Computed values

Q: What does GLLB-SC give for hexagonal BN (at 1.5 GPa) (remark: doubtful)?
A: The directionally averaged hole effective mass (harmonic mean) is 1.456 mₑ.

Q: What does LAK give for ordered Cs0.5K0.5Br0.5I0.5 [P4mm] (remark: doubtful: it includes the strain energy of another functional's geometry)?
A: The formation energy is -1.96 eV atom⁻¹.

Q: What does LAK give for Sc2BiAlO6 [R3]?
A: The volume per atom is 11.9 Å³/atom.

Task: estimate the PET-OMat-S (machine-learned potential) result for In2AlN3 [Cmc21] (-2.4% biaxial strain in the (100) plane).
Answer: volume per atom 13.6 Å³/atom

Q: What does DFT-r2SCAN give for IrCu3Al8 [C222] (-1.5% biaxial strain in the (010) plane)?
A: The DOS within ~0.4 eV of EF is 0.333 states/eV per atom and the average in-plane normal stress (+ tensile, − compressive) is -3.769 GPa.

Q: What does DFT-PBE give for HfSiO4 [I41/amd] (+2.25% shear strain between [100] and [001])?
A: The strain energy is 1.847 meV atom⁻¹ and the shearing stress (τ) is 2.362 GPa.

Q: What does DFT-PBEsol give for Si2SnGeO8 [Cmm2]?
A: The conduction-band effective mass is 0.31 mₑ.

Q: What does BLYP give for B2 AuZn?
A: The DOS within ~0.2 eV of EF is 0.257 states/eV per atom and the avg. Fermi velocity vF is 14.54 10⁵ m/s.

Task: estimate the vdW-DF-cx result for InGaSe2 [R3m].
Answer: volume per atom 27.5 Å³/atom

Q: What does DFT-PBEsol give for WC-type NbN [P-6m2] (-1.5% biaxial strain in the (0001) plane)?
A: The volume per atom is 10.4 Å³/atom.
As measured, unstrained NbN (P-6m2) has a volume of 10.44 Å³/atom (diffraction).

Task: estimate the DFT-PBE result for ordered Ga0.5Al0.5As0.5Sb0.5 [P3m1].
Answer: formation energy -0.23 eV atom⁻¹

Q: What does DFT-PBEsol give for SnCd2F6 [Cmmm] (remark: doubtful: it includes the strain energy of another functional's geometry)?
A: The formation energy is -2.15 eV atom⁻¹.

Task: estimate the PET-OMAD-S+D3(BJ) (machine-learned potential) result for ordered Ba0.5Sr0.5TiO3 [Amm2] (-3% uniaxial strain along [001]).
Answer: strain energy 9.225 meV atom⁻¹ and axial stress under uniaxial loading (tensile positive) -8.879 GPa

Task: estimate the DFT-PBE result for ordered Hf0.5Zr0.5B [P4/mmm].
Answer: resistivity–mean free path product in the basal plane 7.195 10⁻¹⁶ Ω m² and ρλ along the c-axis 7.270 10⁻¹⁶ Ω m²

Task: estimate the DFT-PBE result for Mg10GeBi [C2] (+1.6% biaxial strain in the (001) plane).
Answer: largest Bi–ligand distance in the first coordination shell 3.300 angstrom and lattice strain perpendicular to the (001) planes -1.656 %

Task: estimate the DFT-r2SCAN result for Y2CrCoO6 [P-6m2].
Answer: DOS within ~0.2 eV of EF 0.530 states/eV per atom, spin polarization near the Fermi level -43.93 % and maximum local spin moment 2.834 μB